DFT results

At the PBEsol level, InSc₂Te (space group P6₃/mmc, no. 194) shows a ΔHf of -0.72 eV atom⁻¹.
At the MACE-MPA-0 (machine-learned potential) level, HgSnBi2 (space group Fm-3m) shows a cell volume per atom of 29.0 Å³/atom.
In the lab, ZnTe (zinc blende (ZnTe-I), F-43m) shows a bulk modulus of 50.6 GPa (powder, high-pressure XRD). At the LDA level, ZnTe (space group R3m) shows a bulk modulus B of 55 GPa.
At the LDA level, WNb2Ge2Si4 (space group C2/m) (+1% uniaxial strain along [001]) shows a N(E) within ~0.2 eV of EF of 0.277 states/eV per atom.
According to LAK, InAlGa₆As₇Sb (space group Cm, no. 8) (-1% uniaxial strain along [001]) has a calculated direct band gap of 1.100 eV.
At the HSE03+SOC level, Mo₂SSeTe₂ (space group R3m, no. 160) shows a calculated VBM–CBM gap of 0.70 eV.
According to LDA, Pt₇Nb₆ (space group R3̄m, no. 166) (remark: doubtful: it includes the strain energy of another functional's geometry) has a ΔHf of -0.46 eV atom⁻¹.
At the PBEsol level, MnZnGa4O8 (space group F-43m) shows a cell volume per atom of 10.6 Å³/atom.
At the EAM (force field) level, MgZrPd2 (space group Fm-3m) shows a vL (polycrystal) of 4.894 km s⁻¹, a shear sound speed (polycrystalline) of 2.128 km s⁻¹ and a ΘD (elastic) of 271.8 K.
According to r2SCAN, Co₂VTa₃ (space group Fmm2, no. 42) (+1% uniaxial strain along [001]) has a N(E) within ~0.2 eV of EF of 0.891 states/eV per atom, a total energy per atom referenced to zero strain of 0.799 meV/atom and a σ_uniaxial (tensile > 0) of 1.732 GPa.
At the r2SCAN-L level, HZnOF (space group Pmn21) (remark: doubtful: it includes the strain energy of another functional's geometry) shows a ΔHf of -1.73 eV atom⁻¹.
At the SevenNet-0 (machine-learned potential) level, SnGe3O4 (space group R-3m) (remark: doubtful: it relaxed to a cell whose proportions differ from the given one's by over 8%) shows a ΔHf of -1.02 eV atom⁻¹.
At the Stillinger-Weber (force field) level, Hg₆SSe₂Te₃ (space group Pmm2, no. 25) shows a Hill-averaged shear modulus GH of 15.98 GPa, a Hill Young's modulus EH of 43.14 GPa, a Poisson's ratio from the Hill-averaged bulk and shear moduli of 0.350, a vL (polycrystal) of 2.918 km s⁻¹, a shear sound speed (polycrystalline) of 1.402 km s⁻¹ and a ΘD (elastic) of 150.6 K.
According to HSE06, GaIn₄Sb₂As₃ (space group Cm, no. 8) (-0.5% biaxial strain in the (100) plane) has a calculated direct band gap of 0.209 eV.
According to TPSSh, Zn6Se4TeS (space group C222) has a calculated direct band gap of 2.076 eV.
At the rev-vdW-DF2 level, ZrSn₂S₄Te₂ (space group P3̄m1, no. 164) (-0.75% uniaxial strain along [11-20]) shows a N(E) within ~0.2 eV of EF of 0.398 states/eV per atom, a total energy per atom referenced to zero strain of 0.400 meV/atom and a σ_uniaxial (tensile > 0) of -0.508 GPa.